Calculated properties

We ran DFT (PBEsol) on a neutral Fe vacancy in ScHfFe4 (F-43m) (24-atom cell, from the pure elements) and found that its formation enthalpy is 2.94 eV.

When ellisite (AsS₃Tl₃) (R3m, rhombohedral) is calculated with DFT (PBE), the V/N is 29.2 Å³ per atom. When it is measured, the volume is 26.41 Å³/atom (diffraction).

We ran DFT-LDA on the (11-20) face of AlO₄ScZn (R3m, rhombohedral) (6.4 Å thick) and found that its E_vac − E_CBM is 3.17 eV.

We ran rev-vdW-DF2 on ordered W₀.₅Mo₀.₅Te₂ (Pmn2₁, orthorhombic) and found that its enthalpy of formation is -0.09 eV atom⁻¹.

When boron thiophosphate (BPS₄) (I-4, tetragonal) is calculated with PBE0@PBE, the calculated smallest valence-to-conduction band gap at the same k-point is 4.217 eV. In the lab, BPS4 (alloy, Ibam) shows a band gap of 3.3 eV (UV-vis-NIR spectroscopy).

When the neutral Va_Te defect (site 1 of 5) in Ge₆SeTe₅ (Cm, monoclinic) (36-atom simulation cell) is calculated with HSE06@PBE, the calculated width of the largest electronic gap close to EF is 0.425 eV and the calculated ε(lowest unoccupied) − ε(highest occupied) is 0.425 eV.

When Co₆Fe₂Ni₆PdPt (I4mm, tetragonal) is calculated with DFT (PBE), the N(E) within ~0.4 eV of EF is 1.074 states/eV per atom, the electron spin polarization in an energy window around EF is -65.40 %, the highest spin magnetic moment among all atomic sites is 2.814 μB and the enthalpy of mixing ΔH_mix from the P4mm end members FeCo₃PtNi₃ and FeCo₃PdNi₃ is -1.955 meV per atom.

We ran HSE06@PBE on ZrGeO4 (I41/a) and found that its calculated bandgap is 5.96 eV.

We ran PET-MAD-S 1.6 (machine-learned potential) on the (110) face of chalcopyrite magnesium silicon nitride (I-42d, tetragonal) (6.5 Å thick) and found that its specific surface energy is 2.20 J/m².

When BiI₆Sb (R3, rhombohedral) is calculated with PBE+D3(BJ), the min. optical phonon freq. at Γ (imag. as negative) is 35.23 cm-1.

We ran DFT (PBEsol) on the neutral Va_C defect (site 2 of 3) in ordered Si₁.₅Ge₀.₅C (Pmm2, orthorhombic) (24-atom simulation cell) and found that its avg. 1NN radial relaxation around the defect (+ outward, − inward) is -0.161 Å and its maximum host-atom displacement is 0.327 Å.

We ran SevenNet-0 (machine-learned potential) on the (111) face of AuCd₃ (Pm-3m, cubic) (7.4 Å thick) and found that its specific surface energy is 0.40 J/m².